First-principles data

Q: What does HSE06 hybrid DFT give for hexagonal BaTiO3 in P63/mmc?
A: The calculated minimum vertical band gap is 3.264 eV.
As measured, BaTiO3 (P4mm) has a smallest direct gap of 3.05 eV (298 K, optical absorption).

Task: estimate the DFT (PBE) result for 10H-zinc sulphide ((101̄0) in-plane biaxial strain of +1.5%).
Answer: calculated minimum vertical band gap 1.861 eV
In experiments on unstrained ZnS (zincblende, F-43m), the band gap is 3.66 eV (300 K, direct).

Q: What does HSE06@PBE give for Tl₂Ga₂SSe₃ in #156 (remark: doubtful: the gap is so narrow that the bands may be crossed or inverted)?
A: The calculated minimum vertical band gap is 0.152 eV.

Task: estimate the HSE06@PBE result for Hf₂SnSiO₈ in #119.
Answer: calculated minimum vertical band gap 5.366 eV

Q: What does PBE0 give for cubic zinc telluride ((001) in-plane biaxial strain of +1.2%)?
A: The calculated minimum vertical band gap is 2.413 eV.
Experiment gives unstrained ZnTe (sphalerite, F-43m) a band gap of 2.25 eV (at Γ).

Q: What does GFN1-xTB (tight binding) give for 3C-SiC in F-43m?
A: The calculated minimum vertical band gap is 3.830 eV.
Measurements on it find a smallest direct gap of 6.0 eV (3C, 298 K).

Task: estimate the PBE+D3(BJ) result for ordered WS₁.₇₅Te₀.₂₅ in #8 (under uniaxial strain of +0.8% in the [100] direction).
Answer: calculated minimum vertical band gap 1.511 eV

Q: What does PBE+D4 give for InGa₂AlO₆ in #8 ((001) in-plane biaxial strain of -0.8%)?
A: The calculated minimum vertical band gap is 1.791 eV.

Q: What does GW (G0W0 from PBE) give for AsAlO₃ in #160?
A: The calculated minimum vertical band gap is 6.389 eV.

Q: What does PBE0+D3(BJ) give for ordered Mg₀.₂₅Zn₀.₇₅O in #156 ((0001) in-plane biaxial strain of +2.4%)?
A: The calculated minimum vertical band gap is 3.512 eV.
Experimentally, Mg0.25Zn0.75O (alloy, wurtzite, P63mc) has a band gap of 3.8 eV (film, 300 K, optical absorption).

Q: What does GW (G0W0 from PBE) give for lanthanum yttrium oxide (LaYO₃) in #156?
A: The calculated minimum vertical band gap is 6.092 eV.

Q: What does HSE03 give for ScBi₂AlO₆ in #146?
A: The calculated minimum vertical band gap is 2.546 eV.